DFT (PBEsol) predicts that an In dopant on a Sn site (In_Sn) (next to 2 S and 4 Se) in a sheet of Sn2GeSSe5 (7.14% In) has a z_max − z_min of the atomic positions of 3.307 Å, a ⟨d⟩ from the doped site to its 6 NNs of 2.699 Å and a per-atom area change ΔA/A_0 of -0.387 %.

PBEsol+D3(BJ) predicts that neutral interstitial Se (Se_i) in ordered CdS0.1Se0.9 (space group P1) (40-atom cell, from the pure elements) (remark: doubtful: it includes the strain energy of another functional's geometry) has a ΔE_f of 1.27 eV.

r2SCAN meta-GGA predicts that the (11-20) surface of delafossite CuRhO2 (space group R-3m) (7.7 Å film) (remark: doubtful: the gap is so narrow that the bands may be crossed or inverted) has a theoretical E_gap of 0.06 eV. Experiment gives CuRhO2 (R-3m) an optical gap of 1.9 eV (roughly, at an unstated temperature, by diffuse reflectance, on a powder).

DFT-LDA predicts that a Hf2ZrC3(001) slab (space group Immm) (14.6 Å film) has an E_vac − E_F of 3.94 eV.

PBE+D3(BJ) predicts that a 2D sheet of rhombohedral MoS2 (1 layer) has a mean nearest-neighbor separation of 2.403 Å, a z_max − z_min of the atomic positions of 3.135 Å and a unit-cell edge length a of 3.154 Å.

PBE+D3(BJ) gives GeSSe (space group P2/m) a unit-cell edge length a of 5.879 Å, a b of 3.507 Å, a unit-cell parameter c of 6.074 Å, a crystallographic density D_x of 4.870 g/cm³, a mean nearest-neighbor separation of 2.474 Å and an interaxial angle β in the conventional cell of 90.57 °. In the lab, GeSSe (α) shows a density of 4 g/cm³.

DFT (PBE) gives a Sn dopant on a Nb site (Sn_Nb) in cubic NbC (12.5% Sn) a unit-cell edge length a of 4.517 Å, a ⟨d⟩ from the doped site to its 6 NNs of 2.279 Å and a per-atom volume change ΔV/V_0 of 2.290 %.

revPBE gives the (100) surface of K2S3 (space group Cmc21) (3.6 Å film) a theoretical direct gap E_g,dir of 1.968 eV.